Calculated properties

Task: estimate the HSE06+D3(BJ) result for rhombohedral AuYSTe (space group R-3m) (lattice fixed to that of LaAuSTe) (remark: doubtful).
Answer: theoretical band gap 0.26 eV

Q: What does TM give for tetragonal Cu3Ag (space group P4/nmm) (remark: doubtful: it includes the strain energy of another functional's geometry)?
A: The E_f is 0.06 eV atom⁻¹.

Q: What does r²SCAN+D4 give for orthorhombic C4H9NS3 (space group P212121)?
A: The E_f is -0.13 eV atom⁻¹.

Q: What does PET-OMat-S (machine-learned potential) give for monoclinic Cd4Pb2Se3Te3 (space group Cm)?
A: The E_f is -0.41 eV atom⁻¹.

Q: What does vdW-DF-cx give for double perovskite AgCs2AsCl6?
A: The volume per atom is 28.1 Å3/atom.

Q: What does r2SCAN meta-GGA give for Ag4S3 (space group I41/amd)?
A: The E_f is -0.01 eV atom⁻¹.

Q: What does BEEF-vdW give for trigonal MoTa5 (space group P-3m1)?
A: The volume per atom is 17.9 Å3/atom.

Task: estimate the r2SCAN meta-GGA result for tetragonal VTaCu6Te8 (space group P-4m2).
Answer: electron effective mass 1.26 mₑ

Q: What does HSE06 hybrid DFT give for wurtzite AlN (space group P63mc) (+4.5% shear strain between [1-100] and [11-20])?
A: The electron effective mass is 0.30 mₑ.

Q: What does HSE06 hybrid DFT give for ZnHfO3 (space group R-3c)?
A: The E_f is -2.80 eV atom⁻¹.

Q: What does r2SCAN meta-GGA give for trigonal Cd3SSe2 (space group P3m1) ([0001] axis strained uniaxially by +3.6%)?
A: The volume per atom is 28.1 Å3/atom.

Task: estimate the PET-OMat-S (machine-learned potential) result for BaVO3 (space group Pm-3m).
Answer: volume per atom 12.9 Å3/atom

Task: estimate the HSE12 result for tetragonal AuLiRb2H6 (space group I4/mmm).
Answer: theoretical minimum direct band gap 4.208 eV and hole effective mass (harmonic mean over directions) 0.851 mₑ

Q: What does EAM (force field) give for orthorhombic Al4Ni2WTi (space group Pmm2) (remark: doubtful: it relaxed to a cell whose proportions differ from the given one's by over 8%)?
A: The minimum optical phonon frequency ω_min at the Γ point (imaginary modes negative) is 26.39 1/cm.

Q: What does r2SCAN meta-GGA give for rhombohedral Mo2CrC2 (space group R-3m)?
A: The E_f is -0.04 eV atom⁻¹.

As measured, unstrained FePSe (arsenopyrite type, P21/c) has a density of 6.2 g/cm³ (298 K, X-ray density).
Q: What does HSE06 hybrid DFT give for monoclinic FePSe (space group P21/c) ([001] axis strained uniaxially by -1.5%)?
A: The unit cell dimension a is 5.645 Å, the lattice parameter b is 5.691 Å, the cell parameter along the c axis is 5.636 Å, the D_calc is 6.570 g/cm3, the avg. NN distance rNN is 2.258 Å and the minimum first-shell coordination distance d_min of P is 2.264 Å.

Q: What does HSE06 hybrid DFT give for monoclinic Bi4CaSrBa2Li4 (space group C2/m)?
A: The volume per atom is 30.2 Å3/atom.

Task: estimate the DFT (PBEsol) result for tetragonal Al2Cu4NbTi (space group P4/mmm) (remark: doubtful).
Answer: total magnetic moment per atom 0.07 μ_B/atom

Task: estimate the r2SCAN meta-GGA result for orthorhombic RuCrP (space group Pnma) (external pressure of 5 GPa) (remark: doubtful: the gap is so narrow that the bands may be crossed or inverted).
Answer: theoretical band gap 0.13 eV

Q: What does AM05 give for monoclinic Pb4AuAgLa4 (space group Cm)?
A: The DOS within ~0.2 eV of EF is 0.762 states/eV per atom.

Task: estimate the HSE06 hybrid DFT result for triclinic NiCoRu2Sr4Si4 (space group P1).
Answer: DOS within ~0.4 eV of EF 0.457 states/eV per atom

Task: estimate the r2SCAN meta-GGA result for orthorhombic Al5P2AsSb2 (space group Imm2) (external pressure of 1.5 GPa).
Answer: volume per atom 23.8 Å3/atom

In experiments on unstrained MnO (Fm-3m), the volume is 10.98 Å³/atom (diffraction).
Q: What does MACE-MPA-0 (machine-learned potential) give for rhombohedral manganese monoxide (MnO) (space group R-3m) ((0001) plane strained biaxially by -1.2%)?
A: The volume per atom is 11.5 Å3/atom.

Q: What does HISS give for orthorhombic Zn4Sr2Ba (space group Immm)?
A: The DOS within ~0.2 eV of EF is 0.744 states/eV per atom.

In the lab, ZnWO4 (P2/c) shows a volume of 11.03 Å³/atom (diffraction).
Task: estimate the MACE-MPA-0 (machine-learned potential) result for ZnWO4 (space group P-1).
Answer: volume per atom 11.6 Å3/atom

Task: estimate the GLLB-SC result for monoclinic V2Cu6S4TeSe3 (space group Cm) (+1% equibiaxial strain in (001), other strain components zero).
Answer: theoretical minimum direct band gap 1.377 eV

Task: estimate the BEEF-vdW result for tetragonal MgSrSb (space group I4/mmm) (lattice fixed to that of CaMgSb).
Answer: DOS within ~0.2 eV of EF 0.252 states/eV per atom

As measured, TiS2 (P-3m1) has a density of 3.21 g/cm³ (polycrystal).
Q: What does r²SCAN+D3(BJ) give for TiS2 (space group Pa-3)?
A: The D_calc is 3.498 g/cm3, the avg. NN distance rNN is 2.447 Å, the unit cell dimension a is 5.969 Å and the shortest Ti nearest-neighbor distance is 2.447 Å.

Measurements on unstrained RbF (Fm-3m) find a volume of 22.43 Å³/atom (diffraction).
Task: estimate the PET-OMAD-S+D3(BJ) (machine-learned potential) result for rock salt rubidium fluoride ([001] axis strained uniaxially by +2%).
Answer: volume per atom 21.5 Å3/atom

Q: What does r2SCAN meta-GGA give for monoclinic ordered Ti0.75Zr0.25Ru (space group C2/m) (lattice fixed to that of Hf3ZrRu4)?
A: The DOS within ~0.4 eV of EF is 0.322 states/eV per atom.

Task: estimate the DFT (PBEsol) result for orthorhombic Ni7Mn5 (space group Cmmm) (remark: doubtful).
Answer: minimum optical phonon frequency ω_min at the Γ point (imaginary modes negative) 119.0 1/cm

Q: What does DFT-LDA give for monoclinic InWOCl4 (space group C2/m) (remark: doubtful: the average over energy may be far from the value at the Fermi level itself, and can even change the other way)?
A: The DOS within ~0.2 eV of EF is 0.655 states/eV per atom.